{"compound": "thortveitite-type Sc2Ge2O7", "space_group": "#12", "method": "optB88-vdW", "average volume per atom [Å³ per atom]": 13}
{"compound": "ScInN2", "space_group": "C2/m", "method": "MACE-MPA-0 (machine-learned potential)", "average volume per atom [Å³ per atom]": 12}
{"compound": "trigonal BeBaAsH", "space_group": "#156", "method": "PET-OMAD-S (machine-learned potential)", "average volume per atom [Å³ per atom]": 18}
{"compound": "orthorhombic TaNbRh2In intermetallic", "space_group": "#63", "method": "PET-OMat-S (machine-learned potential)", "average volume per atom [Å³ per atom]": 17}
{"compound": "tetragonal ZrTiAl6 intermetallic", "space_group": "#123", "method": "AM05", "average volume per atom [Å³ per atom]": 16}
{"compound": "rhombohedral calcium thallium oxide CaTl2O2", "space_group": "#166", "method": "LDA", "average volume per atom [Å³ per atom]": 18}
{"compound": "tetragonal gold indium telluride AuInTe2", "space_group": "#122", "method": "PET-OMat-S (machine-learned potential)", "average volume per atom [Å³ per atom]": 35}
{"compound": "orthorhombic Fe2Pd4CuPt intermetallic", "space_group": "#65", "system": "at 16 gigapascals", "method": "EAM (force field)", "average volume per atom [Å³ per atom]": 13}
{"compound": "rhombohedral calcium platinum gallium oxide Ca2PtGaO6", "space_group": "#148", "method": "r2SCAN+D3(BJ)-ATM", "average volume per atom [Å³ per atom]": 11}
{"compound": "rhombohedral lanthanum gold germanide LaAuGe2", "space_group": "#166", "method": "HSE12s", "average volume per atom [Å³ per atom]": 22}
{"compound": "cubic VCu intermetallic", "space_group": "#221", "method": "r2SCAN", "average volume per atom [Å³ per atom]": 13}
{"compound": "Sr2CoAuP", "space_group": "P4/mmm", "method": "LDA", "average volume per atom [Å³ per atom]": 26}
{"compound": "tetragonal copper indium gallium telluride Cu2InGaTe4", "space_group": "#121", "method": "LDA", "average volume per atom [Å³ per atom]": 28}
{"compound": "B3 AlSb", "system": "uniaxial strain ∥ [110]: +1%", "method": "PBEsol", "average volume per atom [Å³ per atom]": 29, "observed": "unstrained AlSb (F-43m): volume 28.86 Å³/atom (diffraction)"}
{"compound": "YAgSSe", "space_group": "Cmm2", "method": "r2SCAN+D3(BJ)-ATM", "average volume per atom [Å³ per atom]": 23}
{"compound": "cubic barium zirconium palladium oxide Ba2ZrPdO6", "space_group": "#225", "method": "LDA", "average volume per atom [Å³ per atom]": 13}
{"compound": "tetragonal WRh2Al intermetallic", "space_group": "#123", "method": "PET-OMAD-S (machine-learned potential)", "average volume per atom [Å³ per atom]": 14}
{"compound": "hexagonal Mg2LaZn3 intermetallic", "space_group": "#191", "method": "r2SCAN-L", "average volume per atom [Å³ per atom]": 20}
{"compound": "orthorhombic barium hafnium zirconium oxide Ba3Hf2ZrO9", "space_group": "#65", "method": "r2SCAN", "average volume per atom [Å³ per atom]": 15}
{"compound": "tetragonal TiAg2 intermetallic", "space_group": "#129", "method": "SevenNet-l3i5 (machine-learned potential)", "average volume per atom [Å³ per atom]": 18}
{"compound": "CsAuF6", "space_group": "R-3m", "system": "+1% biaxial strain in the (0001) plane", "method": "PET-MAD-S 1.6 (machine-learned potential)", "average volume per atom [Å³ per atom]": 19}
{"compound": "tetragonal zinc aluminum tin antimonide ZnAl2SnSb4", "space_group": "#121", "method": "PBEsol", "average volume per atom [Å³ per atom]": 30}
{"compound": "tetragonal B7NP6", "space_group": "#119", "method": "HSE06", "average volume per atom [Å³ per atom]": 11}
{"compound": "orthorhombic AlIn3Sb2Bi2", "space_group": "#42", "method": "PET-OMat-S (machine-learned potential)", "average volume per atom [Å³ per atom]": 37}